Computed values

SevenNet-l3i5 (machine-learned potential) run on La2ScGaO6 (P4/mmm) finished: volume = 13 Å³/atom
PET-OMat-S (machine-learned potential) run on orthorhombic ordered Ge₀.₄Si₀.₆ (Imm2, #44), +0.5% uniaxial strain along [001] finished: volume = 22 Å³/atom
PBE run on NbVO5 (Pmn21), -3% uniaxial strain along [010] finished: volume = 13 Å³/atom
MACE-MPA-0 (machine-learned potential) run on cubic SnSTe (F4̄3m, #216) finished: volume = 29 Å³/atom
r2SCAN+rVV10 run on δ2-MoN, at 5 GPa finished: volume = 10 Å³/atom [expt.: MoN (P63mc) at ambient pressure: volume 10.01 Å³/atom (diffraction)]
EAM (force field) run on tetragonal Fe-Co-Pd compound Fe₂CoPd (P4/mmm, #123), -3% biaxial strain in the (001) plane finished: volume = 12 Å³/atom
PBE+D3(BJ) run on hexagonal ordered W₀.₅Mo₀.₅S₂ (P6̄m2, #187), at 6 GPa finished: volume = 16 Å³/atom
r2SCAN run on monoclinic magnesium cadmium zinc telluride (MgCdZn₂Te₄) (Cm, #8), +0.75% biaxial strain in the (001) plane finished: volume = 32 Å³/atom
PBE+D3(BJ) run on monoclinic Nb₂PdS₃Se₃ (Cm, #8), +0.8% uniaxial strain along [010] finished: volume = 20 Å³/atom
PET-OMat-S (machine-learned potential) run on orthorhombic ZnNaHBr₂ (Pmmm, #47), at 5 GPa finished: volume = 18 Å³/atom
PBE run on orthorhombic hafnium tantalum zirconium silicide (HfTaZr₂Si₄) (Pmmm, #47) finished: volume = 17 Å³/atom
r2SCAN run on C15 Ir₂Th finished: volume = 19 Å³/atom [expt.: volume 18.73 Å³/atom (diffraction)]